Calculated properties

Compound; Space group; System; Method; Remark; Result; measured
SnGeTi2O8; P3; pressure: 1.5 GPa; GGA-PBEsol; -; volume 21 Å³/atom; -
Hf2CaBaO6; I-42m; pressure: 1.5 GPa; r2SCAN+D3(BJ)-ATM; -; theoretical band gap 4.7 eV; -
Ga2S2Te; I41md; -; rev-vdW-DF2; -; theoretical band gap 1.9 eV; -
CdCaS2O8; Amm2; uniaxial strain ε = +2.4% along [100]; DFT-LDA; -; theoretical smallest direct gap 3.853 eV; -
AlEr3N; Pm-3m; -; GGA-PBEsol; -; "density of states within about 0.2 eV of the Fermi level 2.507 states/eV per atom; spin polarisation near the Fermi level -86.40 %; largest spin moment on one atom 2.559 μB"; -
GaIn2PSb2; Imm2; +1.8% [100]/[001] shear strain; GGA-PBE; -; "energy relative to the unstrained cell 0.987 meV/atom; shear stress 0.572 GPa"; -
boron nitride (BN); F-43m; (001) biaxial strain, ε∥ = +2%, ε⊥ = 0; PBE+D4; -; theoretical smallest direct gap 8.447 eV; BN (hexagonal (h-BN), P63/mmc): smallest direct gap 6.4 eV (film, 300 K, photocurrent spectroscopy)
Ca2PH; P3m1; -; DFT-LDA; -; theoretical band gap 1.4 eV; -
Fe2Sr2OS2F2; I4/mmm; NM calculation; LAK; doubtful: it includes the strain energy of another functional's geometry; energy relative to the ferromagnetic start 1637 meV per Fe atom; -
PtLi2; P6/mmm; -; DFT-LDA; -; "mean Fermi velocity 8.154 10⁵ m/s; shear modulus (Hill average) 34.37 GPa; Young's modulus (Hill average) 90.09 GPa; elastic constant C11 111.0 GPa; elastic constant C12 40.63 GPa; elastic constant C13 47.75 GPa"; -
Rh2P; Fm-3m; -; MS2; -; volume 14 Å³/atom; volume 13.90 Å³/atom (diffraction)
SrCeO3; P3m1; -3% biaxial strain in the (0001) plane; HSE06 hybrid DFT; -; theoretical band gap 3.6 eV; -
BiSbSe2I2; Pmn21; (010)-plane biaxial strain: -2.25%; HSE06@PBE; -; theoretical band gap 2.0 eV; -
WMo3S8; Cm; +1.5% uniaxial strain along [001]; PBE+D3(BJ); -; "energy relative to the unstrained cell 2.589 meV/atom; uniaxial stress, positive in tension 3.175 GPa"; -
Pt3W; I4/mmm; (001)-plane biaxial strain: -1.5%; PET-OMat-S (machine-learned potential); -; lowest optical phonon at the zone centre (negative if imaginary) 109.8 cm⁻¹; -
In4GaAlN6; Cm; -1% uniaxial strain along [001]; GGA-PBEsol; -; "longest distance from N to its first shell of neighbours 2.169 Å; mean transverse strain 0.333 %"; -
Cd3MgTe4; P3m1; uniaxial strain ε = +3% along [11-20]; GGA-PBE; -; volume 36 Å³/atom; -
NaCl-type lithium hydride; -; -; GGA-PBEsol; -; static permittivity 14; static permittivity 12.9 (298 K, 7Li isotope)
Sn2Au; I4/mmm; -; GGA-PBEsol; -; energy of formation -0.1 eV/atom; Sn2Au (ε, Pbca): formation enthalpy -42.43 kJ/mol (273 K)
Ti3Zr3Hf2Si8; Pmm2; pressure: 9 GPa; r2SCAN meta-GGA; doubtful: the cell's symmetry or starting geometry may have kept it from a lower structure; density of states within about 0.4 eV of the Fermi level 0.481 states/eV per atom; -
Mo2TaCN2; Cm; (100)-plane biaxial strain: +1.6%; GGA-PBEsol; -; volume 11 Å³/atom; -
NaCl-type thallium iodide; -; -; rev-vdW-DF2; -; theoretical smallest direct gap 1.990 eV; TlI (Cmcm): band gap 2.79 eV
rubidium tetrabromopalladate (Rb2PdBr4); P4/mmm; -; PET-OMat-S (machine-learned potential); -; volume 40 Å³/atom; -
Ga3In5P3Sb5; Pm; -; r2SCAN meta-GGA; -; "shortest distance from In to its first shell of neighbours 2.574 Å; longest distance from In to its first shell of neighbours 2.842 Å"; -